{"formula": "Hf3 In2 W3", "sg": "P4/mmm", "xc": "r²SCAN", "net magnetic moment μ [μ_B/atom]": 0.00}
{"formula": "Cs1 Ga1 O6 Si2", "sg": "I41/a", "xc": "r2SCAN+rVV10", "enthalpy of formation [eV atom⁻¹]": -2.77}
{"formula": "Ca1 Cr2 F8 Li2", "sg": "P422", "xc": "r2SCAN+U", "mean atomic volume [Å³ per atom]": 11.8}
{"formula": "Cu1 Ge3 Li2 Y3", "sg": "R3m", "xc": "r²SCAN", "bulk modulus B [GPa]": 73}
{"formula": "Cu2 Li4 S3", "sg": "Fmmm", "xc": "HSE", "theoretical minimum direct band gap [eV]": 2.64}
{"formula": "Mg2 Mn3 Ni1 O8", "sg": "Cm", "xc": "r²SCAN", "enthalpy of formation [eV atom⁻¹]": -2.21}
{"formula": "H1 Mo1 O3", "sg": "Ama2", "xc": "r2SCAN+rVV10", "mass per unit volume [g/cm^3]": 4.42, "formation energy with respect to competing phases [meV atom⁻¹]": 102, "atomization energy per atom [eV atom⁻¹]": 5.09, "total DOS at the Fermi energy [per eV per atom]": 0.21}
{"formula": "Eu1 Tl3", "sg": "P63/mmc", "xc": "r²SCAN", "net magnetic moment μ [μ_B/atom]": 0.00}
{"formula": "Ba1 Cu2 Fe2 S5", "sg": "Imma", "xc": "r²SCAN", "mass per unit volume [g/cm^3]": 4.20, "formation energy with respect to competing phases [meV atom⁻¹]": 146, "atomization energy per atom [eV atom⁻¹]": 4.16, "total DOS at the Fermi energy [per eV per atom]": 0.66}
{"formula": "Ca1 P2 Ru2", "sg": "I4/mmm", "xc": "r²SCAN", "net magnetic moment μ [μ_B/atom]": 0.00}
{"formula": "Co2 Nb1 Sc1", "sg": "Fm-3m", "xc": "r²SCAN", "enthalpy of formation [eV atom⁻¹]": -0.20}
{"formula": "Rb3ZrF7", "sg": "Fmm2", "case": "no spin", "xc": "PBE0", "enthalpy of formation [eV atom⁻¹]": -3.42}
{"formula": "TbCoO3", "sg": "Pnma", "measured": "volume = 10.42 Å³/atom (diffraction)", "xc": "r2SCAN+U", "mean atomic volume [Å³ per atom]": 10.3}
{"formula": "Al1 Li3 Se3", "sg": "Cm", "xc": "HSE", "theoretical energy band gap [eV]": 3.23}
{"formula": "CsLi2Bi", "sg": "R-3m", "xc": "r²SCAN", "net magnetic moment μ [μ_B/atom]": 0.00}
{"formula": "Mn2 Ni1 Si3 Y2", "sg": "P4/nmm", "xc": "GGA-PBEsol", "enthalpy of formation [eV atom⁻¹]": -0.71}
{"formula": "Bi3 F1 O3 S1", "sg": "P4/nmm", "xc": "HSE", "theoretical energy band gap [eV]": 1.92}
{"formula": "CrVO3", "sg": "R-3", "xc": "r2SCAN+U", "mass per unit volume [g/cm^3]": 5.05, "formation energy with respect to competing phases [meV atom⁻¹]": 0}
{"formula": "Al2 Ba1 Ir2", "sg": "I4/mmm", "xc": "r²SCAN", "mass per unit volume [g/cm^3]": 9.15, "formation energy with respect to competing phases [meV atom⁻¹]": 163, "atomization energy per atom [eV atom⁻¹]": 5.36, "total DOS at the Fermi energy [per eV per atom]": 0.20}
{"formula": "Sr2CaMoO6", "sg": "P21/c", "xc": "r2SCANh", "net magnetic moment μ [μ_B/atom]": 0.00}
{"formula": "Au2BeZn2", "sg": "P-6m2", "xc": "GGA-PBE", "enthalpy of formation [eV atom⁻¹]": -0.12}
{"formula": "Ba1 F8 Xe1", "sg": "P1", "xc": "r²SCAN", "net magnetic moment μ [μ_B/atom]": 0.00}
{"formula": "As2 Mn1 Se4", "sg": "R-3m", "xc": "a learned potential, on a structure that the potential relaxed and DFT didn't", "volume after relaxation with a machine-learning interatomic potential instead of DFT [Å³ per atom]": 22.04, "formation energy from a machine-learning potential on its own relaxed structure without DFT relaxation [eV atom⁻¹]": -0.331, "ΔE_MLIP vs. competing phases (MLIP-relaxed, not DFT-relaxed) [meV atom⁻¹]": 42}
{"formula": "Ce1 Rh1 Si2", "sg": "Cmcm", "xc": "r²SCAN", "largest local moment [μB]": 0.75, "μ_0M [T]": 0.00, "magnitude of the spin polarisation P at the Fermi energy [%]": 0.0, "ferromagnetic stabilization energy relative to the lowest competing magnetic order [meV per magnetic atom]": -7}